DFT results

- Ta2Nb2GeSi [P4mm]: GGA-PBEsol density of states within about 0.2 eV of the Fermi energy 0.494 states/eV per atom, Drude ħω_p (rms average over x, y and z) 4.503 eV, bare in-plane plasma frequency ω_p,ab 5.028 eV, unscreened plasma frequency along c 3.203 eV, ⟨ρλ⟩ (orientational average) 13.60 10⁻¹⁶ Ω m², in-plane ρλ product 11.52 10⁻¹⁶ Ω m²
- MgHf2Pd3 [P4/mmm, No. 123]: LDA atomic volume 16.6 Å³/atom
- rubidium auride [Fm-3m, No. 225], using the CsAu cell parameters: PET-OMAD-S (machine-learned potential) (remark: without LO-TO splitting) maximum zone-center phonon frequency (no LO-TO splitting) 55 1/cm
- trigonal selenium, +0.75% uniaxial strain parallel to [1-100]: HSE06+D3 atomic volume 29.7 Å³/atom; vs lab value: unstrained Se (P3121): volume 26.10 Å³/atom (diffraction)
- hexagonal tungsten carbide: HSE density of states within about 0.4 eV of the Fermi energy 0.099 states/eV per atom
- CdSnSiO5 [C2/c, No. 15], under 4 GPa: HSE (remark: without LO-TO splitting) maximum zone-center phonon frequency (no LO-TO splitting) 987 1/cm
- SnMn2S6 [P-3m1]: r2SCAN+rVV10 maximum atom-resolved spin moment 3.262 μB
- ordered SrSe0.6S0.2Te0.2 [Cm, No. 8]: DD-r2SCANH calculated band-gap energy 3.65 eV
- ordered In0.5Ga0.5Se0.75Te0.25 [Cm, No. 8]: r2SCAN+D3(BJ) unit-cell parameter a 16.77 angstrom, b 3.977 angstrom, lattice constant c 6.902 angstrom, density ρ 5.346 g cm⁻³, mean nearest-neighbour distance 2.539 angstrom, angle β between the conventional lattice vectors a and c 98.12 °
- Hf2N2AtBr [C2/c]: vdW-DF2 average electron effective mass 0.51 m_e
- MoSTe [Cm], +3% uniaxial strain along [010], other dimensions held: rVV10 lowest zone-centre optic mode frequency (negative when imaginary) 74.77 1/cm
- Na3Sr3AsSb2 [P-62m, No. 189]: HSE atomic volume 30.5 Å³/atom
- ordered HgS0.5Se0.25Te0.25 [R3m, No. 160]: PET-MAD-S 1.6 (machine-learned potential) atomic volume 29.2 Å³/atom
- MoOBr2Cl2 [P1, No. 1]: r2SCAN+D3(BJ) density ρ 3.833 g cm⁻³, mean nearest-neighbour distance 2.149 angstrom, average distance from Cl to the nearest atom 2.298 angstrom, average distance from Br to the nearest atom 2.455 angstrom
- SnCSi [Imm2], +1.2% biaxial strain in the (001) plane: CHGNet 0.3.0 (machine-learned potential) E(ε) − E(0) 1.389 meV atom⁻¹, half-trace of the in-plane stress tensor (compression negative) 1.127 GPa
- BaPtWO6 [P312, No. 149]: r²SCAN density ρ 7.344 g cm⁻³, mean nearest-neighbour distance 2.022 angstrom, unit-cell parameter a 5.294 angstrom, lattice constant c 5.704 angstrom, mean bond length between the W site and its 6 nearest neighbours 1.928 angstrom
- SrHg3Ga [I4mm], +1.5% uniaxial strain along [100]: LDA density of states within about 0.2 eV of the Fermi energy 0.380 states/eV per atom, E(ε) − E(0) 0.911 meV atom⁻¹, σ (uniaxial, tension positive) 0.951 GPa
- SnGe2N4 [Imma, No. 74]: GGA-PBEsol (remark: doubtful) ε_s 17.5
- RbNa2AgO2 [Pnnm, No. 58]: LDA calculated band-gap energy 1.92 eV
- Ca2CdZn2Te5 [I-4m2, No. 119]: r2SCAN+D4 directionally averaged hole effective mass (harmonic mean) 0.533 m_e
- CsCaBrCl2 [P4/mbm, No. 127]: GGA-PBEsol directionally averaged hole effective mass (harmonic mean) 1.454 m_e, VRH shear modulus G 12.85 GPa, Young's modulus (Voigt–Reuss–Hill average) 32.71 GPa, elastic stiffness coefficient c11 39.30 GPa, elastic stiffness coefficient c12 14.97 GPa, elastic stiffness coefficient c13 14.17 GPa
- MgAuCu2 [I-4m2, No. 119]: PET-OMAD-S (machine-learned potential) (remark: without LO-TO splitting) maximum zone-center phonon frequency (no LO-TO splitting) 290 1/cm
- Fr2RbH3 [I4/mmm, No. 139]: GGA-PBEsol (remark: without LO-TO splitting) maximum zone-center phonon frequency (no LO-TO splitting) 631 1/cm
- ordered Sn0.4Ge0.6Se0.2Te0.8 [Imm2, No. 44]: r2SCAN+rVV10 enthalpy of formation -0.13 eV atom⁻¹